Simulation summary

Ga3AlP3N (Pmm2); r²SCAN; E_f -0.54 eV per atom
SrPdTe (F-43m); HSE; volume 27.2 Å³ per atom
MoP2 (molybdenum diphosphide) (Fd-3m); PET-MAD-S 1.6 (machine-learned potential); bulk elastic modulus 46 GPa [observed: MoP2 (Cmc21): bulk modulus = 238 GPa (equation-of-state fit to compression data)]
MnWB4 (Immm); HSE; magnetic moment 0.76 μB/atom
AgF2 (P21/c), +0.5% biaxial strain in the (001) plane; HSE; volume 15.7 Å³ per atom [observed: unstrained AgF2 (Pbca): volume = 13.59 Å³/atom (diffraction)]
InGa3PSb3 (P3m1), +2% uniaxial strain along [0001], other dimensions held; HSE12+SOC; calculated E_gap 0.26 eV
Ga5PAsSb3 (R3m); PET-OMAD-S (machine-learned potential); lowest Γ-point phonon frequency excluding acoustic modes (imaginary reported as negative) 33.75 cm^-1
Cs2MgPbSe4 (I-42m); DD-r2SCANH; calculated E_gap 2.69 eV
orthorhombic perovskite potassium metaniobate, +2.25% shear strain between [001] and [100]; r²SCAN; strain-induced change in total energy 1.613 meV per atom; shearing stress (τ) 1.875 GPa
SiC (carborundum) (P3m1); Vashishta (force field); lowest Γ-point phonon frequency excluding acoustic modes (imaginary reported as negative) 152.2 cm^-1
VWCN (Pm); MACE-MPA-0 (machine-learned potential); Hill-averaged shear modulus G_H 158.0 GPa; aggregate Young's modulus Y (VRH) 414.5 GPa; isotropic Poisson ratio (VRH) 0.312; isotropic aggregate V_P 7.174 km s⁻¹; aggregate shear-wave velocity V_S 3.753 km s⁻¹; Debye temperature from elastic wave velocities 587.1 K
Ge3Si2C (I-4m2), at 5 GPa; GFN1-xTB (tight binding); D(E) averaged from about 0.2 eV below to about 0.2 eV above E_F 0.054 states/eV per atom
InS (Pnnm), -0.5% biaxial strain in the (001) plane; PBEsol+D3 (remark: doubtful: it relaxed to a cell whose proportions differ from the given one's by over 8%); strain-induced change in total energy 0.365 meV per atom; direction-averaged in-plane stress σ_ip (positive for tension) -0.541 GPa
Zn4S2SeTe (I-4); r²SCAN (remark: without LO-TO splitting); highest phonon wavenumber at q = 0 (without LO–TO splitting) 302 cm^-1
Au2CdSiS4 (I-42m); HSE; E_f -0.38 eV per atom
InAlB2N4 (Pm); vdW-DF-cx; m_e* 0.37 m0